HfSiN2O (space group Cc) was studied in MACE-MPA-0+D3(BJ) (machine-learned potential), where its compression modulus equals 88 GPa.

ZrSSe (space group P3m1) was studied in PBE+D3(BJ), where its compression modulus equals 38 GPa.

Ga4Te3S (space group P3m1) was studied in PBE+D3, where its compression modulus equals 26 GPa.

Within PET-OMAD-S (machine-learned potential), Ta3Ti2C3Si2 (space group R3m) is found to have a compression modulus of 193 GPa.

Within MACE-MPA-0 (machine-learned potential), Hf5CN4 (space group I4/m) is found to have a compression modulus of 292 GPa.

CeS (space group Fm-3m) was studied in MACE-MPA-0 (machine-learned potential), where its compression modulus equals 72 GPa. In experiments on CeS (Fm-3m), the bulk modulus is 82 GPa.

fcc Ti was studied in WC, where its compression modulus equals 117 GPa. Experiment gives Ti (hcp, P63/mmc) a bulk modulus of 107 GPa (polycrystal).

Within PET-OMat-S (machine-learned potential), CeLaFe4 (space group F-43m) is found to have a compression modulus of 73 GPa.

TaNb2P3 (space group Cm) was studied in PET-MAD-S 1.6 (machine-learned potential), where its compression modulus equals 173 GPa.

RuWC2 (space group P3m1) was studied in DFT-PBE, where its compression modulus equals 247 GPa.

KLaZr2O6 (space group Pmm2) was studied in DFT-PBEsol, where its compression modulus equals 144 GPa.

Within MACE-MPA-0 (machine-learned potential), Mg2GaAl3O8 (space group C2/m) is found to have a compression modulus of 190 GPa.

ordered Ta0.25Nb0.75Se2 (space group P2/m) was studied in SevenNet-0 (machine-learned potential), where its compression modulus equals 46 GPa.

Within PET-OMat-S (machine-learned potential), CrMoB8 (space group C2/m) is found to have a compression modulus of 256 GPa.

Fe9PtPdNi (space group Amm2) was studied in EAM (force field), where its compression modulus equals 137 GPa.

Within PET-MAD-S 1.6 (machine-learned potential), ordered Ge0.2Si0.8C (space group P3m1) is found to have a compression modulus of 203 GPa.

Within SevenNet-l3i5 (machine-learned potential), ordered PbS0.5Se0.5 (space group C2/m) is found to have a compression modulus of 49 GPa.

wurtzite BP was studied in DFT-PBE, where its compression modulus equals 162 GPa. In experiments on BP (zinc blende, F-43m), the bulk modulus is 173 GPa (elastic measurements).

TiGeSi4N8 (space group Pm) was studied in PET-MAD-S 1.6 (machine-learned potential), where its compression modulus equals 207 GPa.

ordered Mg0.75Zn0.25O (space group Pm-3m) was studied in MACE-MPA-0 (machine-learned potential), where its compression modulus equals 156 GPa.

Within DFT-r2SCAN, Cu is found to have a compression modulus of 163 GPa. As measured, it has a bulk modulus of 140 GPa (293 K, soft).

Within MACE-MPA-0 (machine-learned potential), ZrTaSi4 (space group P2) is found to have a compression modulus of 192 GPa.

SrI2 (space group Fm-3m) was studied in DFT-PBE, where its compression modulus equals 22 GPa.

pyrochlore Lu2Hf2O7 was studied in r2SCAN+rVV10, where its compression modulus equals 191 GPa.

Within DFT (LDA), SnMoS4 (space group P2/m) is found to have a compression modulus of 55 GPa.

zincblende HfC (space group F-43m) was studied in DFT-PBEsol, where its compression modulus equals 166 GPa. When HfC (Fm-3m) is measured, the bulk modulus is 241 GPa (298 K).

CaZn2O3 (space group P3m1) was studied in SevenNet-0 (machine-learned potential), where its compression modulus equals 102 GPa.

Within DFT-r2SCAN, rock-salt SiC (space group Fm-3m) is found to have a compression modulus of 265 GPa. As measured, SiC (zinc-blende (B3, 3C), F-43m) has a bulk modulus of 228 GPa (powder, 300 K, in situ synchrotron XRD).

In2GaP2As (space group Cm) was studied in PET-OMat-S (machine-learned potential), where its compression modulus equals 57 GPa.

CuCd3Zn2O6 (space group P3m1) was studied in MACE-MPA-0 (machine-learned potential), where its compression modulus equals 103 GPa.

Within DFT-r2SCAN, V2MnCoSb2 (space group R3m) is found to have a compression modulus of 168 GPa.

Within r2SCAN+rVV10, GaAlPSb (space group Pmm2) is found to have a compression modulus of 70 GPa.